Simulation summary

crystal; symmetry; method; E_f [eV/atom]; experiment
β-palladium hydride; -; SCAN; -0.1; -
Ruddlesden-Popper strontium orthotitanate; I4/mmm, No. 139; BEEF-vdW; -3.1; formation enthalpy = -2287.4 kJ/mol (298 K)
FeB-type titanium monosilicide; Pnma, No. 62; r²SCAN+rVV10; -0.8; formation enthalpy = -39.2 kcal/mol (298 K)
TiCl4; P21/c; PBEsol; -1.6; -
claudetite (As2O3); P21/c; optB86b-vdW; -1.3; formation enthalpy = -313 kcal/mol for As4O6 (monoclinic, 298 K)
spinel cadmium indate; -; B3LYP; -1.6; -
L12 Pt3Er; -; LDA; -1.1; formation enthalpy = -374.4 kJ/mol (powder, direct synthesis calorimetry)
full-Heusler MnFe2Si; -; BEEF-vdW, with its ensemble's spread; -0.3; -
antimony selenoiodide; Pnma, No. 62; r2SCAN; -0.4; formation enthalpy = -22.3 kcal/mol (vapour pressure measurement)
CuAl2-type NiZr2; -; optB86b-vdW; -0.4; formation enthalpy = -112 kJ/mol (powder, calorimetry)
lutetium monosilicide; Cmcm, No. 63; r²SCAN+D3; -0.9; -
Pt3Ta; P21/m, No. 11; SCAN; -0.8; -
lanthanum nickel carbide; Amm2, No. 38; PBE0; -0.3; -
lithium hexafluorozirconate; P-31m, No. 162; r²SCANh; -3.7; -
farringtonite magnesium phosphate; -; PBE+D3; -2.7; formation enthalpy = -3745.1 kJ/mol (powder, 298.15 K, weighted average of calorimetric and third-law values, calorimetry and equilibrium data)
T′-Nd2CuO4; I4/mmm; vdW-DF2; -2.9; -
strontium hexaferrite; P63/mmc, No. 194; r²SCAN+U; -1.8; -
helvine (Mn4Be3Si3O12S); -; optB88-vdW; -2.5; -
KH; Fm-3m; revTPSS; -0.3; formation enthalpy = -57.74 kJ/mol (298 K)
VRu2Ge; Fm-3m, No. 225; HSE06; -0.7; -
antifluorite potassium sulfide; -; optB86b-vdW; -1.2; formation enthalpy = -88 kcal/mol (298 K)
tetragonal neodymium vanadate; -; BEEF-vdW; -3.0; -
bytízite (Cu3SbSe3); -; r²SCAN+D4; -0.2; formation enthalpy = -164 kJ/mol (at 298 K, by electromotive force measurements)
Heusler SnCuRh2; Fm-3m, No. 225; r2SCAN; -0.4; -
calcium hexaboride; Pm-3m, No. 221; rVV10; -0.4; formation enthalpy = -28.6 kcal/mol (298 K)
chalcopyrite zinc tin arsenide; -; rev-vdW-DF2; -0.2; formation enthalpy = -58.6 kJ/mol, or -0.152 eV/atom
C15 Rh2Lu; -; PBE; -0.7; -
EuK2GeSe5; P21/c, No. 14; optB86b-vdW; -1.1; -
Ba5B3O9F; Pnma, No. 62; rev-vdW-DF2; -3.1; -
1T-zirconium disulfide; P-3m1, No. 164; r²SCAN-L; -1.7; formation enthalpy = -573 kJ/mol (powder, assessed value from the OECD NEA thermochemical review)
C14 HfAl2; P63/mmc; r²SCANh; -0.5; -
K2NiF4-type ZrBa2S4; -; r2SCAN; -2.2; -